DFT results

[HSE06] Cd₄STe₃ [R3m], neutral cadmium vacancy (site 3 of 4), supercell of 32 atoms (remark: doubtful: the run may have ended in a false, metastable or unconverged electronic or spin state): theoretical widest band gap in the vicinity of the Fermi level = 1.585 eV, theoretical HOMO-LUMO gap = 0.000 eV
[PBEsol] Cu6TaVTe8 [P-4m2]: theoretical widest band gap in the vicinity of the Fermi level = 0.633 eV, theoretical HOMO-LUMO gap = 0.633 eV
[PBE0] Zn4As2Se [Cmcm]: theoretical widest band gap in the vicinity of the Fermi level = 1.655 eV, theoretical HOMO-LUMO gap = 1.655 eV
[HSE06] ZnSe [R3m], neutral selenium vacancy (site 2 of 4), supercell of 32 atoms: theoretical widest band gap in the vicinity of the Fermi level = 2.145 eV, theoretical HOMO-LUMO gap = 2.145 eV; vs measured: ZnSe (F-43m): band gap 2.7 eV (p-type)
[PBEsol] Cs₃Na₃As₂ [R-3m], antimony incorporated on the arsenic sublattice, site fraction 1/8: theoretical widest band gap in the vicinity of the Fermi level = 0.266 eV, theoretical HOMO-LUMO gap = 0.266 eV
[r2SCAN] YNbO₄ [P2/c], neutral niobium-on-yttrium antisite defect, supercell of 24 atoms: theoretical widest band gap in the vicinity of the Fermi level = 2.596 eV, theoretical HOMO-LUMO gap = 0.318 eV; vs measured: undoped YNbO4 (monoclinic fergusonite, C2/c): band gap 4.56 eV (powder, 300 K, diffuse reflectance)
[HSE06] In₃Ga₃SSe₅, 2D slab: theoretical widest band gap in the vicinity of the Fermi level = 2.372 eV, theoretical HOMO-LUMO gap = 2.372 eV
[HLE16] Ni₂SiO₄ [Fd-3m], phosphorus incorporated on the silicon sublattice, site fraction 1/8: theoretical widest band gap in the vicinity of the Fermi level = 0.900 eV, theoretical HOMO-LUMO gap = 0.000 eV
[SOGGA] Sr₂Bi₂O₇ [Imma], antimony incorporated on the bismuth sublattice (site 1 of 2), site fraction 1/8: theoretical widest band gap in the vicinity of the Fermi level = 0.448 eV, theoretical HOMO-LUMO gap = 0.448 eV
[evGW0@r2SCAN] Mg₃V₂O₈ [Cmce], niobium incorporated on the vanadium sublattice, site fraction 1/4: theoretical widest band gap in the vicinity of the Fermi level = 6.721 eV, theoretical HOMO-LUMO gap = 6.721 eV; vs measured: undoped Mg3V2O8 (Cmce): optical gap 3.85 eV (fundamental absorption boundary, optical absorption)
[PBEsol] Mn3WO6 [R3]: theoretical widest band gap in the vicinity of the Fermi level = 0.662 eV, theoretical HOMO-LUMO gap = 0.662 eV
[TASK] BaPtAs₂O₈ [P-3], antimony incorporated on the arsenic sublattice, site fraction 1/6: theoretical widest band gap in the vicinity of the Fermi level = 2.898 eV, theoretical HOMO-LUMO gap = 2.898 eV
[HSE06] Mg2RuH4 [Cmcm], Ir substituting for Ru, 1 in 8: theoretical widest band gap in the vicinity of the Fermi level = 1.558 eV, theoretical HOMO-LUMO gap = 0.000 eV
[HSE06] BaSe₃ [Pc]: theoretical widest band gap in the vicinity of the Fermi level = 1.460 eV, theoretical HOMO-LUMO gap = 1.460 eV; vs measured: BaSe3 (P-421m): band gap 1.6 eV (powder, optical absorption edge)
[DD-r2SCANH] AgAlS2 [P3m1]: theoretical widest band gap in the vicinity of the Fermi level = 3.231 eV, theoretical HOMO-LUMO gap = 3.231 eV; vs measured: AgAlS2 (I-42d): band gap 3.13 eV (single crystal, room-temperature gap)
[optB88-vdW] Pb₄Se₃Te [Cmmm], neutral lead self-interstitial, supercell of 32 atoms: theoretical widest band gap in the vicinity of the Fermi level = 0.268 eV, theoretical HOMO-LUMO gap = 0.000 eV